Computed values

At the HSE06@PBE level, hexagonal lithium phosphide (11-20) (P6_3/mmc) (4.2 Å thin film) shows an electron affinity (EA) of 2.13 eV.
According to MACE-MPA-0 (machine-learned potential), a neutral Ba vacancy in Li4BaP2 (I41/amd) (28-atom cell, from the pure elements) has an energy of formation of 3.53 eV.
According to r2SCAN, substitutional scandium on the calcium site in CaFCl (P6_3/mmc) (substitution level 1/8) has an a-axis length of 3.875 angstrom, a c-axis length of 8.310 angstrom, an average distance from the dopant site to its 3 nearest neighbors of 2.125 angstrom and a change in average atomic volume of -0.288 %.
At the PBE level, InGaS3 (Cm) shows an a-axis length of 16.08 angstrom, a unit-cell edge length b of 3.810 angstrom, a c-axis length of 7.381 angstrom, a volumetric mass density of 4.220 g/cm3, a mean distance to the closest neighbouring atom of 2.431 angstrom and an angle between the a and c axes of the conventional cell of 102.2 deg.
According to HSE06@PBE, GaAlS3 (C2/m) has a computed minimum direct band gap of 1.839 eV.
At the PBE level, substitutional oxygen on the carbon site (next to 2 Hf, 2 Nb and 2 Ta) in HfTaNb2C4 (Cmmm) (6.25% O doping) shows a DOS near EF (about ±0.4 eV) of 0.303 states/eV per atom.
According to r2SCAN, Pd4Ni2Si3 (Amm2) has a V/N of 13.0 A^3/atom.
According to HSE06@PBE, the (110) surface of orthorhombic tridymite (SiO2) (C2221) (13.0 Å film) has a computed minimum direct band gap of 3.937 eV. In experiments on bulk SiO2 (P42/mnm), the optical gap is 8.75 eV (single crystal, 290 K, optical absorption threshold).
According to PBE+D3(BJ), a 2D sheet of Mo2S3Se (Cm) (4-layer) has a mean distance to the closest neighbouring atom of 2.419 angstrom, an out-of-plane distance between the outermost atoms of 21.82 angstrom and a mean spacing of neighbouring layers of 6.176 angstrom.
At the PBEsol level, zinc zirconate (R3c) shows a Voigt–Reuss–Hill shear modulus of 69.09 GPa, a VRH-averaged elastic modulus E of 183.1 GPa, an elastic stiffness coefficient c11 of 289.5 GPa, an elastic stiffness coefficient c12 of 150.9 GPa and an elastic stiffness coefficient c13 of 119.2 GPa.
At the r2SCAN level, substitutional lithium on the platinum site (site 2 of 3) in AgPt3Au2 (C2) (16.7% Li doping) shows an a-axis length of 4.926 angstrom, a unit-cell edge length b of 8.525 angstrom, a c-axis length of 4.886 angstrom, an average distance from the dopant site to its 12 nearest neighbors of 2.816 angstrom and a change in average atomic volume of -1.183 %.
At the PBE level, Bi2TiAlO6 (I4mm) (remark: doubtful: it includes the strain energy of another functional's geometry) shows a formation energy from the elements of -1.99 eV atom⁻¹.